| Crystal | Symmetry | Theory | Result | measured |
|---|---|---|---|---|
| NbSi₂Zr | Immm, #71 | GGA-PBEsol | density ρ 6.044 g/cm3; average nearest-neighbor distance 2.635 Å; length of lattice vector a 3.701 Å; b lattice parameter 4.719 Å; lattice constant c 7.561 Å; Zr-site bond length averaged over the 12 nearest neighbours 2.890 Å | - |
| ordered Zn₀.₅Hg₀.₅Se₀.₅Te₀.₅ | R3m, #160 | GGA-PBE | density ρ 6.540 g/cm3; average nearest-neighbor distance 2.643 Å; length of lattice vector a 4.374 Å; lattice constant c 21.73 Å; Zn-site bond length averaged over the 4 nearest neighbours 2.627 Å | - |
| Cl₃MgTi | Cmcm, #63 | GGA-PBE | density ρ 2.709 g/cm3; average nearest-neighbor distance 2.491 Å; length of lattice vector a 4.783 Å; b lattice parameter 12.79 Å; lattice constant c 7.153 Å; Ti-site bond length averaged over the 7 nearest neighbours 2.892 Å | - |
| La₂MoSbSe₂ | P4̄m2, #115 | GGA-PBE | density ρ 6.813 g/cm3; average nearest-neighbor distance 2.953 Å; length of lattice vector a 4.061 Å; lattice constant c 9.657 Å; Se-site bond length averaged over the 4 nearest neighbours 2.993 Å | - |
| B₆Ba | Pm3̄m, #221 | GGA-PBEsol | density ρ 4.378 g/cm3; average nearest-neighbor distance 1.938 Å; length of lattice vector a 4.249 Å; Ba-site bond length averaged over the 24 nearest neighbours 3.128 Å | density 4.39 g/cm³, a = 4.28 Å (CaB6 type, X-ray diffraction) |
| F₆NaP | Fm3̄m, #225 | GGA-PBEsol | density ρ 2.287 g/cm3; average nearest-neighbor distance 1.712 Å; length of lattice vector a 7.872 Å; P-site bond length averaged over the 6 nearest neighbours 1.627 Å | density 2.369 g/cm³ (298 K), a = 7.614 Å (single crystal, single-crystal X-ray diffraction) |
| Cl₂ILi | R3̄m, #166 | DFT-LDA | density ρ 2.956 g/cm3; average nearest-neighbor distance 2.312 Å; length of lattice vector a 6.469 Å; lattice constant c 9.518 Å; Li-site bond length averaged over the 8 nearest neighbours 3.448 Å | - |
| CuGaSe2 | P3m1 | GGA-PBEsol | density ρ 5.579 g/cm3; average nearest-neighbor distance 2.368 Å; length of lattice vector a 3.941 Å; lattice constant c 6.443 Å; Se-site bond length averaged over the 4 nearest neighbours 2.423 Å | CuGaSe2 (chalcopyrite, I-42d): density 5.56 g/cm³ |
| B3 CZr | - | r²SCAN | density ρ 5.199 g/cm3; average nearest-neighbor distance 2.204 Å; length of lattice vector a 5.090 Å; Zr-site bond length averaged over the 4 nearest neighbours 2.204 Å | CZr (B1, Fm-3m): density 6.46 g/cm³ (directly measured density) |
| ordered Al₀.₅Ga₀.₅As | Cm, #8 | GGA-PBEsol | density ρ 4.451 g/cm3; average nearest-neighbor distance 2.459 Å | - |
| AuSn₂ | Fm3̄m, #225 | GGA-PBE | density ρ 9.171 g/cm3; average nearest-neighbor distance 2.945 Å; length of lattice vector a 6.801 Å; Au-site bond length averaged over the 8 nearest neighbours 2.945 Å | AuSn2 (Pbca): density 10.168 g/cm³ (296.9 K, specific gravity of alloy at this composition) |
| B₃Ca₄O₁₀Sb | Cm, #8 | GGA-PBE | density ρ 3.336 g/cm3; average nearest-neighbor distance 1.666 Å; length of lattice vector a 8.125 Å; b lattice parameter 16.30 Å; lattice constant c 3.626 Å; angle β between the conventional lattice vectors a and c 100.3 degrees | - |